Simulation summary

With DFT-LDA, we obtain for C$_{14}$H$_8$S$_2$ (space group P2$_1$/c) a calculated smallest direct gap of 2.528 eV. As measured, it has an optical gap of 3.25 eV (powder, absorption edge in diffuse reflectance). With MACE-MPA-0 (machine-learned potential), we obtain for CaB2Se4 (space group Cccm) a volume of 22.0 Å³ per atom. Calculations on Mg$_3$AsCl$_3$ (space group Pm) with r2SCAN meta-GGA yield an elastic Debye temperature of 213.3 K. Calculations on defect chalcopyrite CdAl2Se4 (space group I-4) (-0.8% biaxial strain in the (001) plane) with r2SCAN meta-GGA (remark: doubtful) yield a hole mass (harmonic mean over directions) of 0.513 m_e. Calculations on Ca$_6$Al$_2$O (space group Fm$\bar{3}$m) (cell parameters taken from Ca$_6$In$_2$O) with DFT (PBEsol) yield a density of states within about 0.2 eV of the Fermi level of 1.082 states/eV per atom, an elastic constant C11 of 30.49 GPa, an elastic constant C12 of 36.60 GPa and an elastic constant C44 of 32.91 GPa. Calculations on CsAuC2 (space group P42/mmc) with WC yield an electron effective mass of 0.36 electron masses. Calculations on AlZnSbO (space group P4/nmm) with DFT (PBEsol) yield a volume of 16.2 Å³ per atom. Calculations on Mo$_3$Sn$_2$S$_3$Se$_7$ (space group P3m1) with rev-vdW-DF2 yield a formation energy of -0.36 eV per atom. With HSE06 hybrid DFT, we obtain for Zn$_2$In$_2$GaGe (space group P1) (ε$_{biax}$ = +1.6% in the (001) plane, all other strains zero) a calculated band gap of 0.00 eV. With MS-B86bl, we obtain for CoPt$_2$Ni$_6$ (space group C2/m) (remark: doubtful: it includes the strain energy of another functional's geometry) a formation energy of -0.08 eV per atom. With SCAN, we obtain for HfMoS$_2$Te$_2$ (space group P$\bar{6}$m2) a density of states within about 0.2 eV of the Fermi level of 0.540 states/eV per atom. With DFT (PBEsol), we obtain for Y2TeS (space group R-3m) a longitudinal speed of sound in a polycrystal of 4.808 km/s, a transverse speed of sound in a polycrystal of 2.612 km/s and an elastic Debye temperature of 300.5 K. Calculations on NpN (space group Fm-3m) with WC yield a magnetic moment of 1.40 μB per atom. Measurements on it find a saturation moment per atom of 0.7 μB (NaCl type, extrapolated to 0 K). With r2SCAN+rVV10, we obtain for In2SSeTe (space group Pm) an electron effective mass of 0.14 electron masses. Calculations on AlSiSb (space group P3m1) (-1.5% biaxial strain in the (11-20) plane) with HSE06 hybrid DFT yield a calculated smallest direct gap of 0.507 eV. Calculations on Pt$_3$Ni$_3$Mg$_2$ (space group Pmmm) with DFT (PBEsol) yield a density of states within about 0.2 eV of the Fermi level of 0.960 states/eV per atom, a spin polarisation near the Fermi level of -20.92 %, a shear modulus (Hill average) of 79.41 GPa, a Young's modulus (Hill average) of 207.3 GPa, a largest spin moment on one atom of 0.538 μB and a Poisson's ratio (Hill average) of 0.306. With rVV10, we obtain for C18H10F2N2O4 (space group P-1) a volume of 10.0 Å³ per atom. When it is measured, the volume is 10.92 Å³/atom (293 K, diffraction). With r2SCAN meta-GGA, we obtain for Li$_3$PuO$_4$ (space group I4/mmm) a magnetic moment of 0.38 μB per atom. Calculations on SnSi2O6 (space group C222) (P2 order with 33% unlike pairs) with r2SCAN meta-GGA yield a formation energy of -2.47 eV per atom. Calculations on Sr$_2$CdPBi (space group Cmc2$_1$) with DFT (PBEsol) yield a median energy of the optical transitions of 2.907 eV. Calculations on Zr$_2$Ta$_3$Cr (space group R$\bar{3}$m) with DFT-LDA yield a density of states within about 0.2 eV of the Fermi level of 1.550 states/eV per atom. Calculations on Al$_5$P$_2$AsSb$_2$ (space group R3m) (ordered, space group R3m, 21% unlike pairs) with HSE06 hybrid DFT yield a volume of 24.3 Å³ per atom. Calculations on Sr2NiO2Br2 (space group I4/mmm) (no spin) with rev-vdW-DF2 yield a density of states within about 0.4 eV of the Fermi level of 0.618 states/eV per atom and an energy relative to the ferromagnetic start of 24.08 meV per Ni atom. Calculations on Ba$_2$SnBi$_2$ (space group Cmc2$_1$) with PET-OMat-S (machine-learned potential) yield a formation energy of -0.67 eV per atom. Calculations on Sn$_3$CGe$_2$ (space group P$\bar{4}$m2) (-0.75% uniaxial deformation along [001]) with TASK yield a density of states within about 0.4 eV of the Fermi level of 0.086 states/eV per atom. Calculations on Ti$_5$AgIn$_4$ (space group P4/mmm) with PET-OMat-S (machine-learned potential) yield a lowest optical phonon at the zone centre (negative if imaginary) of 48.53 cm⁻¹. Calculations on LiH3NI (space group P21) with HSE06+D3 yield a volume of 16.0 Å³ per atom. With MS-PBEl, we obtain for ordered InP$_{0.2}$As$_{0.8}$ (space group R$\bar{3}$m) (remark: doubtful) a density of states within about 0.2 eV of the Fermi level of 0.495 states/eV per atom. With DFT-LDA, we obtain for Mg$_2$Ga$_2$S$_5$ (space group P$\bar{3}$m1) (+2% (0001) biaxial strain) a calculated band gap of 0.96 eV. Calculations on KU$_2$Se$_6$ (space group Immm) with HSE06 hybrid DFT yield a largest spin moment on one atom of 1.911 μB. Calculations on copper(I) hexafluoroantimonate (CuSbF$_6$) (space group P3m1) with MS0 yield a density of states within about 0.4 eV of the Fermi level of 0.161 states/eV per atom, a spin polarisation near the Fermi level of -94.36 % and a largest spin moment on one atom of 0.756 μB. With PET-OMAD-S (machine-learned potential), we obtain for NaBeAs (space group P6$_3$/mmc) (+2% (10$\bar{1}$0) biaxial strain) a volume of 19.2 Å³ per atom. In the lab, unstrained NaBeAs (P63/mmc) shows a volume of 18.85 Å³/atom (diffraction).